DFT results

cubic ZrPtSi (F-43m) by HSE03 → calculated band gap 1.57 eV
orthorhombic CrZn<sub>2</sub>Te<sub>3</sub> (Imm2), under an applied pressure of 3 GPa by PBE → longest distance from Te to its first shell of neighbours 2.663 Å, change in volume -5.985 %
tetragonal In<sub>2</sub>Te<sub>5</sub> (I4/m) by PBEsol → volume 33.2 Å³/atom [experiment: In2Te5 (C2/c): volume = 35.19 Å³/atom (diffraction)]
tetragonal Hf<sub>2</sub>Ge (I4/mcm), (100) biaxial strain, ε = +3% by r2SCAN → density of states within about 0.2 eV of the Fermi level 0.391 states/eV per atom, mean in-plane stress, positive in tension 8.021 GPa
trigonal CaMn<sub>2</sub>Sb<sub>2</sub> (P-3m1) by PBEsol → largest spin moment on one atom 3.608 μB [experiment: ordered moment = 3.38 μB (for Mn, by neutron diffraction, on a powder, where another study found 2.8 μB)]
monoclinic Fe<sub>3</sub>CoNi<sub>2</sub> (C2/m), (001) in-plane biaxial strain of +3%, no out-of-plane cell relaxation by EAM (force field) → energy relative to the unstrained cell 18.58 meV/atom, mean in-plane stress, positive in tension 8.163 GPa
berlinite AlPO<sub>4</sub>, applied [1-100]–[11-20] shear of +2.4% by PBE → calculated band gap 5.60 eV [experiment: unstrained AlPO4 (phase not stated): optical gap = 8.1 eV]
monoclinic Al<sub>7</sub>InN<sub>4</sub>P<sub>4</sub> (Cm), (010) biaxial strain, ε = +1% by PBE (remark: doubtful: the gap is so narrow that the bands may be inverted) → hole mass (harmonic mean over directions) 0.435 m_e
trigonal InAlSb<sub>2</sub> (P3m1) by CHGNet 0.3.0 (machine-learned potential) → elastic constant C44 1.57 GPa, Poisson's ratio (Hill average) 0.460, Vickers hardness (empirical estimate) 0.378 GPa, longitudinal speed of sound in a polycrystal 2.642 km/s, transverse speed of sound in a polycrystal 0.721 km/s, elastic Debye temperature 76.18 K
β-InSe (P6<sub>3</sub>/mmc), under an applied pressure of 2 GPa by PBE+D4 → lowest optical phonon at the zone centre (negative if imaginary) 16.07 cm⁻¹
monoclinic K<sub>2</sub>SiO<sub>3</sub> (C2/c) by HSEsol → calculated smallest direct gap 4.229 eV
orthorhombic Hf<sub>3</sub>ZrO<sub>8</sub> (Amm2), uniaxial ε_[100] = +1.6%, ε<sub>⊥</sub> = 0 by r2SCAN+rVV10 → calculated band gap 4.82 eV
orthorhombic SrCa<sub>3</sub>Si<sub>8</sub> (C222), under uniaxial strain of -3.6% in the [010] direction by r2SCAN → density of states within about 0.4 eV of the Fermi level 0.279 states/eV per atom, uniaxial stress, positive in tension -5.821 GPa
orthorhombic Ti<sub>8</sub>CN<sub>3</sub> (C222), (001) biaxial strain, ε = +1% by PBEsol → density of states within about 0.4 eV of the Fermi level 0.509 states/eV per atom, energy relative to the unstrained cell 2.211 meV/atom, mean in-plane stress, positive in tension 2.916 GPa
tetragonal ZrHfO<sub>4</sub> (P-4m2) by PBE → formation energy -3.47 eV/atom
rhombohedral ScBi<sub>2</sub>AlO<sub>6</sub> (R3), (0001) in-plane biaxial strain of +3%, no out-of-plane cell relaxation by SCAN (remark: doubtful) → hole mass (harmonic mean over directions) 3.688 m_e
NiO, two-dimensional (2D) nanosheet by PBE (remark: doubtful) → density of states within about 0.2 eV of the Fermi level 0.599 states/eV per atom
argutite (GeO<sub>2</sub>), (001) biaxial strain, ε = +2% by PBEsol → calculated smallest direct gap 1.278 eV [experiment: unstrained GeO2 (rutile, P42/mnm): band gap = 4.68 eV]
monoclinic Mo<sub>4</sub>S<sub>7</sub>Se (Cm) by r2SCAN+D3(BJ) → formation energy -1.02 eV/atom
Ni2PI (R-3m) by PBE → density 6.902 g/cm³, mean distance to the nearest neighbour 2.440 Å, lattice constant a 3.660 Å, lattice constant c 17.13 Å, mean distance from the Ni site to its 3 nearest neighbours 2.289 Å
hexagonal CoS (P6<sub>3</sub>/mmc), under an applied pressure of 7.5 GPa by TPSS → density of states within about 0.2 eV of the Fermi level 0.688 states/eV per atom, mean Fermi velocity 3.361 10⁵ m/s
monoclinic Ge<sub>3</sub>Si (C2/m), (100) biaxial strain, ε = -1.6% by GFN1-xTB (tight binding) → lowest optical phonon at the zone centre (negative if imaginary) 61.67 cm⁻¹
cubic Cs<sub>2</sub>Te (Fm-3m) by r2SCAN+D4 → volume 59.4 Å³/atom
rhombohedral ScGa<sub>5</sub>Al<sub>2</sub>O<sub>12</sub> (R3) by PBEsol → density 5.488 g/cm³, mean distance to the nearest neighbour 1.917 Å, lattice constant a 4.986 Å, lattice constant c 26.96 Å, mean distance from the Sc site to its 6 nearest neighbours 2.092 Å